At the HSE level, tetragonal Mg2Be2SeTe3 (space group P-4m2) (on the lattice of Be2Mg2STe3) shows a wavenumber of the lowest-lying optical phonon at the Brillouin zone centre (negative if imaginary) of 32.81 cm^-1.
At the HSE level, hexagonal rubidium yttrium sulfide RbYS2 (space group P63/mmc) shows a calculated bandgap energy of 3.4 eV. As measured, RbYS2 (R-3m) has a band gap of 4.04 eV (doped, band edge in photoluminescence excitation).
According to r²SCAN, AgIrS2 (space group P-3m1) has an average volume per atom of 18 Å³ per atom.
At the GGA-PBEsol level, Sr4BiTe2Br (space group I4/mmm) (remark: doubtful) shows an ε(0) of 14.
At the PET-OMat-S (machine-learned potential) level, rhombohedral InGa4AsBi4 (space group R3m) shows a wavenumber of the lowest-lying optical phonon at the Brillouin zone centre (negative if imaginary) of 16.09 cm^-1.
At the DFT-LDA level, rhombohedral Sb4SSe3Te2 (space group R3m) shows a harmonic average of the effective mass of holes over crystal directions of 0.912 m_0.
At the HSE level, Al3BN2P2 (space group P-4m2) (+0.8% biaxial strain in the (001) plane) shows an average volume per atom of 13 Å³ per atom.
At the r²SCAN level, Al4NPAs2 (space group P-42m) (+1% biaxial strain in the (001) plane) (remark: without LO-TO splitting) shows an ω_max(Γ) of 495 cm^-1.
According to r²SCAN, ScHf4N4 (space group I4/m) has an average volume per atom of 13 Å³ per atom.
At the HSEsol level, monoclinic Al6InSb3As4 (space group C2/m) (at 2 GPa) shows a calculated bandgap energy of 0.0 eV.
At the HSE level, tetragonal Sc2Sr3O5S (space group P4/mmm) (+1.5% biaxial strain in the (001) plane) shows a calculated minimum vertical band gap of 4.620 eV.
According to PET-MAD-S 1.6 (machine-learned potential), orthorhombic ordered Al0.6In0.4As (space group Imm2) has an E_form of -0.5 eV/atom.